Sn3NiBa (space group I4mm, no. 107)
functional: GGA-PBEsol
ΔEf: -0.53 eV atom⁻¹

anti-K2NiF4-type Ca4P2O
functional: the RPA on formation and cohesion (on r²SCAN's orbitals)
formation energy in the random phase approximation: -1.85 eV atom⁻¹
RPA atomization energy per atom: 4.04 eV atom⁻¹

PrCo4As12 (space group Im-3)
functional: r²SCAN
average volume per atom: 17.1 Å3/atom

Rh5AuGa4 (space group R-3m)
functional: r²SCAN
bulk elastic modulus: 202 GPa

Ga2Ta3Hf (space group Fmm2, no. 42)
functional: r²SCAN
modulus of elasticity in shear: 120 GPa
tensile modulus: 295 GPa

rock-salt PbSe
functional: HSE
bulk modulus K at the HSE06 level: 51 GPa
elastic shear modulus μ at the HSE06 level: 30 GPa
Young's modulus E from the HSE06 hybrid functional: 75 GPa
experimental value: bulk modulus = 54.1 GPa (298 K), shear modulus = 26.2 GPa (isotropic average of measured elastic constants), Young's modulus = 64.8 GPa

TiMn2 (space group P63/mmc)
functional: r²SCAN
ΔEf: -0.13 eV atom⁻¹
experimental value: formation enthalpy = -87 kJ/mol, or -0.3 eV per atom (give or take 0.023, at 298 K, by drop calorimetry)

HI3(110) slab (space group P21/c, no. 14)
functional: r²SCAN+rVV10
surface formation energy: 0.15 J/m²

dolomite-type SrSnB2O6 (space group R-3, no. 148)
functional: r²SCAN
magnetic moment per atom: 0.00 μB per atom

Sr2GdRuO6 (space group P21/c)
functional: r²SCAN
crystal density: 6.32 g/cm3
formation energy with respect to competing phases: -15 meV/atom
cohesive energy Ec: 5.78 eV atom⁻¹

VTiO3(01-12) slab (space group R-3, no. 148)
functional: r²SCAN
ionisation energy: 3.59 eV

Fe3Sc2Si (space group P63/mmc, no. 194)
functional: r²SCAN
ΔEf: -0.43 eV atom⁻¹